DFT results

With vdW-DF-cx, we obtain for EuB₆ (europium hexaboride) (space group Pm-3m) a magnetic moment of 0.97 μ_B/atom. When it is measured, the net moment is 1 μB/atom.

With r²SCAN, we obtain for trippkeite (copper(II) metaarsenite) a single-crystal elastic constant C33 of 166 GPa, a single-crystal elastic constant C44 of 16.8 GPa and a single-crystal elastic constant C66 of 24.6 GPa.

Calculations on CaCu5-type lanthanum pentanickel with AM05 yield an enthalpy of formation of -0.26 eV atom⁻¹. As measured, it has a formation enthalpy of -158.9 kJ/mol (CaCu5 type).

Calculations on MnSn₂ (manganese distannide) (space group I4/mcm) with BLYP yield a mean atomic volume of 22.4 Å^3/atom. In the lab, it shows a volume of 20.13 Å³/atom (diffraction).

Calculations on α-phosphorus sesquisulfide with MS2 yield an a-axis lattice constant of 10.730 Å, a b of 9.828 Å and a cell length c of 15.010 Å. In experiments on P4S3 (Pnma), a = 10.456, b = 9.548, c = 13.625 Å (diffraction, on the paper's own axes).

Calculations on orthorhombic europium trifluoride with GGA-PBEsol yield a magnetic moment of 1.50 μ_B/atom.

With PET-MAD (a learned potential that was trained on r2SCAN), at its own relaxed structure and not DFT's, we obtain for Cr3Si-type triniobium aluminide an enthalpy of formation of -0.23 eV atom⁻¹. Experiment gives Nb3Al (Pm-3n) a formation enthalpy of -77 kJ/mol, or -0.2 eV/atom (powder, 298 K, Knudsen effusion vapour pressure).

With GGA-PBE, we obtain for CsTmCdTe3 (space group Cmcm) an enthalpy of formation of -1.07 eV atom⁻¹.

Calculations on 1T-zirconium diselenide with RPBE (remark: it relaxed far from the starting structure) yield a highest vibrational frequency at Γ including longitudinal-transverse optical splitting of 245 cm^-1.

With GGA-PBE, we obtain for cubic perovskite potassium manganese trifluoride a local spin moment on Mn of 4.14 Bohr magnetons. Experimentally, KMnF3 (Pm-3m) has an ordered moment of 5.1 μB (perovskite, for Mn, neutron diffraction).

With rev-vdW-DF2, we obtain for rock salt lanthanum monotelluride a bulk elastic modulus of 59 GPa. In the lab, it shows a bulk modulus of 60.6 GPa.

With PBE0, we obtain for gaspéite (nickel(II) carbonate) a computed energy gap of 6.16 eV.

Calculations on ferroelectric lithium tantalate (space group R3c) with vdW-DF3-opt2 yield an enthalpy of formation of -2.90 eV atom⁻¹. In the lab, LiTaO3 (R3c) shows a formation enthalpy of -1416 kJ/mol (rhombohedral, powder, 298 K, oxide melt solution calorimetry with thermochemical cycle).

With r2SCAN0, we obtain for marokite (CaMn₂O₄) an enthalpy of formation of -2.48 eV atom⁻¹.

With GGA-PBEsol, we obtain for antiperovskite MgNi₃C a longitudinal wave velocity v_l of 6.48 km/s, a transverse elastic wave velocity of 3.05 km/s and a T_D of 450 K. When MgNi3C (Pm-3m) is measured, the Debye temperature is 287 K (cubic antiperovskite, ceramic, calorimetric, specific heat at 8 T).

Calculations on NbF5 (space group C2/m) with LAK yield an enthalpy of formation of -3.45 eV atom⁻¹. Measurements on it find a formation enthalpy of -1813.8 kJ/mol, or -3.1331 eV/atom (298 K).